DFT (r2SCAN) predicts that chalcopyrite ZnGeP2 [I-42d] has a volume per atom of 19.9 A^3/atom. Experiment gives it a volume of 20.05 Å³/atom (diffraction).
r2SCAN+rVV10 gives As2Se2S [#12] a volume per atom of 23.7 A^3/atom.